Formula; Space group; System; experimental value; Method; Remark; Ionization energy [eV]
terbium thiophosphate (112); I41/acd, #142; outermost layer S, subsurface a half-occupied layer of S and S, from the bulk band edges; -; HSE06 hybrid DFT; 4f levels left out; 7.19
CaSnO3; Cmcm; (130) surface, ending in CaO over 2 O, from the bulk band edges; CaSnO3 (Pnma): ionisation energy 8.305 eV (film, 12 nm, in situ UPS); HSE06 hybrid DFT; -; 6.10
KNOF2 (210); Pnma, #62; outermost layer F, subsurface N, from the bulk band edges; -; r2SCAN meta-GGA; -; 7.45
Ba2SiTe2Se2 (011); P21/m, #11; outermost layer BaTe, subsurface Se, from the bulk band edges; -; r²SCAN+rVV10; -; 4.51